DFT results

| compound | symmetry | functional | atomic volume [Å3/atom] | expt. |
|---|---|---|---|---|
| ordered Ca3Si0.5Ge0.5N | Fm-3m | DFT (LDA) | 20.6 | - |
| AuPt | P-6m2 | MACE-MPA-0 (machine-learned potential) | 16.8 | - |
| ordered Sn0.5Si0.5O2 | P321 | SevenNet-l3i5 (machine-learned potential) | 19.9 | - |
| Zr3CN2 | P-3m1 | SevenNet-0 (machine-learned potential) | 12.6 | - |
| Ni3CoFe8Mn4 | I4mm | DFT-PBEsol | 11.0 | - |
| Cr3CuN | Pm-3m | DFT-r2SCAN | 10.6 | - |
| ordered Al0.25In0.75As | P-43m | DFT-PBEsol | 26.8 | - |
| Nb2CO | P-6m2 | SevenNet-0 (machine-learned potential) | 11.4 | - |
| Zn2Ni7CoLa2 | P-6m2 | DFT-PBEsol | 14.2 | - |
| In2Na | P6/mmm | DFT-PBE | 27.2 | - |
| GaBSb2 | P-4m2 | PET-OMat-S (machine-learned potential) | 23.8 | - |
| Al3Cu | C2/m | DFT-r2SCAN | 14.7 | - |
| ZnCdPbSn2Se5 | Cm | DFT-PBE | 26.6 | - |
| SnCs2I6 double perovskite | - | PET-MAD-S 1.6+D3(BJ) (machine-learned potential) | 43.0 | volume 43.67 Å³/atom (293 K, diffraction) |
| ordered In0.5Ga0.5AlS3 | Pm | PET-OMat-S (machine-learned potential) | 24.3 | - |
| ordered K0.5Na0.5AlTe2 | I422 | DFT-PBEsol | 29.6 | - |
| BP | P63/mmc | DFT (LDA) | 15.4 | BP (F-43m): volume 11.77 Å³/atom (diffraction) |
| Al5GaN6 | P31m | SevenNet-l3i5 (machine-learned potential) | 10.8 | - |
| ordered Cd0.5Zn0.5Te | P3m1 | DFT-PBE | 32.9 | - |
| tetragonal YOF | - | DFT-PBEsol | 13.1 | YOF (R-3m): volume 13.10 Å³/atom (diffraction) |
| CoRh | R-3m | DFT-PBEsol | 12.2 | - |
| ordered Cd0.5Hg0.5BeS2 | P3m1 | PET-OMat-S+D3(BJ) (machine-learned potential) | 19.2 | - |
| Na3TlTe3 | Pm-3m | DFT-PBE | 35.9 | - |
| ordered Hg0.5Zn0.5SeO4 | Pm | PW91 | 13.5 | - |